PET-MAD-S 1.6 (machine-learned potential) run on InSe, two-dimensional crystal (remark: without LO-TO splitting) finished: highest zone-center phonon frequency = 230 cm⁻¹
r2SCAN run on hexagonal Mn₃Ge [P6₃/mmc] finished: net magnetic moment = 1.8 μB per atom [measured: Mn3Ge (D0_22, I4/mmm): saturation moment per atom = 0.23 μB (298 K, composition Mn3.4Ge)]
PBE+D4 run on hexagonal AuSe [P6₃/mmc] finished: volume = 21 Å³ per atom [measured: volume = 19.81 Å³/atom (diffraction)]
PBEsol run on hexagonal AgIn [P6̄m2], ε_biax = +4.5% in the (0001) plane finished: density of states within about 0.2 eV of the Fermi level = 0.321 states/eV per atom, mean Fermi velocity = 11.20 10⁵ m/s, mean in-plane stress, positive in tension = 2.890 GPa
LDA run on tetragonal TiNiSi₂ [P4/mmm], +3% (001) biaxial strain, out-of-plane dimension fixed finished: calculated band gap = 0.0 eV
vdW-DF-C09 run on rhombohedral LiBiPb₂O₆ [R3], ε_biax = -1% in the (0001) plane finished: calculated smallest direct gap = 0.966 eV
r2SCAN+D3(BJ) run on rhombohedral Na₂Nb₂O₃Te₃ [R3m] (remark: doubtful: it includes the strain energy of another functional's geometry) finished: formation energy = -1.3 eV per atom
r2SCAN run on monoclinic RuWTi₂O₈ [Cm] finished: mean distance from the Ru site to its 6 nearest neighbours = 2.018 Å
GW (G0W0 from PBE) run on tetragonal HfZr₂TiO₈ [I4̄2m] finished: calculated smallest direct gap = 5.447 eV
MACE-MPA-0 (machine-learned potential) run on ZrTiV2O8 [Cm] finished: shear modulus (Hill average) = 49.02 GPa, Young's modulus (Hill average) = 131.6 GPa
PET-OMat-S (machine-learned potential) run on TaWS₄, two-dimensional crystal, in-plane εxx = εyy = +1.2% (remark: without LO-TO splitting) finished: highest zone-center phonon frequency = 393 cm⁻¹
PET-OMat-S (machine-learned potential) run on Zn3SSeTe [P3m1], +1.5% biaxial strain in the (0001) plane, other dimensions held finished: energy relative to the unstrained cell = 4.097 meV/atom, mean in-plane stress, positive in tension = 1.730 GPa